DFT results

- CsRbOsO$_4$ in I-4, I-4-type order, 78% pairs of dissimilar atoms: B1WC (remark: doubtful: it includes the strain energy of another functional's geometry) total energy with respect to the I-4 configuration with 100% unlike-atom pairs -0.877 meV atom⁻¹
- Cs$_3$RhF$_6$ in C2/m, -2% uniaxial strain parallel to [010]: B3PW91 theoretical band-gap energy 4.78 eV
- Pt$_2$Pb$_3$ in P-3m1: DFT (LDA) lowest q = 0 optical phonon frequency ν$_{opt}$ (minus sign if imaginary) 43.47 1/cm
- SbCl$_5$ in P2$_1$/c, at p = 1 GPa: r2SCAN+D4 cell volume per atom 25.7 A^3/atom; vs measured: SbCl5 (P21/c) at ambient pressure: volume = 27.27 Å³/atom (diffraction)
- Hf$_4$SnS$_5$Se$_5$ in P3m1: SevenNet-0+D3(BJ) (machine-learned potential) (remark: without LO-TO splitting) highest optical phonon frequency at Γ 329 1/cm
- BaZnSb$_2$ in P4/nmm, +2.4% biaxial strain in (001), no Poisson relaxation: rev-vdW-DF2 (remark: doubtful) DOS near E$_F$ (about ±0.2 eV) 0.169 states/eV per atom
- HfNb$_3$N$_4$ in C2/m: PET-MAD-S 1.6 (machine-learned potential) lowest q = 0 optical phonon frequency ν$_{opt}$ (minus sign if imaginary) 130.1 1/cm
- corundum-type In$_2$O$_3$, +6.75% shear, axes [1-100] and [11-20]: DFT-PBEsol total energy per atom referenced to zero strain 11.97 meV atom⁻¹, shearing stress (τ) 4.412 GPa